- fluorite-type barium difluoride: revTPSS (remark: without LO-TO splitting) ω_max(Γ) 234 cm-1 [measured: highest zone-centre phonon = 240.9 cm⁻¹ (fluorite, single crystal, 300 K, Raman spectroscopy)]
- monoclinic HfO2 [P21/c]: HSE06 hybrid DFT a-axis length 5.113 Å, b 5.163 Å, lattice parameter c 5.285 Å, lattice angle β 99.60 degrees [measured: a = 5.116, b = 5.172, c = 5.295 Å (on the paper's own axes)]